DFT results

AM05 run on orthorhombic LaSr (space group Cmmm, orthorhombic) finished: V/N = 41.8 Å3/atom
GGA-PBE run on tetragonal ordered AgI0.5Br0.5 (space group P4/nmm, tetragonal) finished: V/N = 27.2 Å3/atom
r²SCAN run on zinc-blende CdTe (space group F-43m), at 3 GPa finished: V/N = 33.1 Å3/atom; vs experiment: CdTe (F-43m) at ambient pressure: volume 34.01 Å³/atom (diffraction)
GGA-PBE run on trigonal ordered CuIn0.5Al0.5O2 (space group P312, trigonal) finished: V/N = 12.2 Å3/atom
GGA-PBE run on orthorhombic SiTeO4 (space group Cmmm, orthorhombic), at a pressure of 20 GPa finished: V/N = 10.3 Å3/atom
GGA-PBE run on α-WSi2, biaxial ε∥ = -1.6%, (001) plane finished: V/N = 13.3 Å3/atom; vs experiment: unstrained WSi2 (I4/mmm): volume 13.48 Å³/atom (diffraction)
rev-vdW-DF2 run on TlAl2CAs (space group P4mm) finished: V/N = 20.7 Å3/atom
PET-OMat-S (machine-learned potential) run on rhombohedral BiCsF6 (space group R-3, rhombohedral), biaxial ε∥ = +0.5%, (0001) plane finished: V/N = 21.3 Å3/atom; vs experiment: unstrained BiCsF6 (R-3): volume 18.78 Å³/atom (diffraction)
MACE-MPA-0 (machine-learned potential) run on CaCdZn6S8 (space group P-42m) finished: V/N = 22.2 Å3/atom
GGA-PBE run on trigonal AlIn2P3 (space group P3m1, trigonal) finished: V/N = 24.5 Å3/atom
optB88-vdW run on trigonal WZr2SnS8 (space group P3m1, trigonal) finished: V/N = 21.6 Å3/atom
GGA-PBE run on rhombohedral VTi3C2N2 (space group R-3m, rhombohedral), -0.8% [0001] uniaxial strain finished: V/N = 9.5 Å3/atom
MACE-MPA-0 (machine-learned potential) run on GeSiO4 (space group P21) finished: V/N = 15.9 Å3/atom
PET-OMat-S+D3(BJ) (machine-learned potential) run on rutile GeO2 finished: V/N = 9.6 Å3/atom; vs experiment: volume 9.22 Å³/atom (diffraction)
PET-OMat-S (machine-learned potential) run on trigonal TaSi5C6 (space group P3m1, trigonal) finished: V/N = 11.1 Å3/atom
r²SCAN run on rock-salt YS (space group Fm-3m, cubic) finished: V/N = 21.0 Å3/atom; vs experiment: volume 20.65 Å³/atom (diffraction)